[DFT (r2SCAN)] CaRu2O6 (P-31m): calculated band gap = 1.1 eV
[hybrid DFT (HSE06)] NiKF5 (P21, No. 4): calculated band gap = 3.4 eV
[r²SCAN+rVV10] Sn2TiO4 (Pbam, No. 55): calculated band gap = 0.9 eV [lab value: Sn2TiO4 (P42/mbc): optical gap = 1.5 eV (roughly, the onset of the photovoltage, at an unstated temperature, by surface photovoltage spectroscopy, on a powder)]
[r²SCAN+rVV10] V2OsS6 (P63/mcm, No. 193): calculated band gap = 0.8 eV
[hybrid DFT (HSE06)] Sn3Ge4Si (Pmn21, No. 31): calculated band gap = 0.4 eV
[hybrid DFT (HSE06)] Mg2InSbTe2 (Pmn21): calculated band gap = 1.6 eV
[DD-RSH-CAM with spin-orbit coupling] Zn2TeSe (R3m, No. 160): calculated band gap = 1.7 eV [lab value: ZnSe0.5Te0.5 (alloy, F-43m): band gap = 2.3 eV]
[hybrid DFT (HSE06)] Hf7CeO16 (P1, No. 1): calculated band gap = 3.9 eV
[DFT (r2SCAN)] CuLi2Si (F-43m, No. 216): calculated band gap = 0.0 eV
[hybrid DFT (HSE06)] dry ice (CO2): calculated band gap = 8.5 eV
[DFT (r2SCAN)] CuTi2C (P63/mmc, No. 194): calculated band gap = 0.0 eV
[r²SCAN+U] WV2O8 (P21/c, No. 14): calculated band gap = 2.1 eV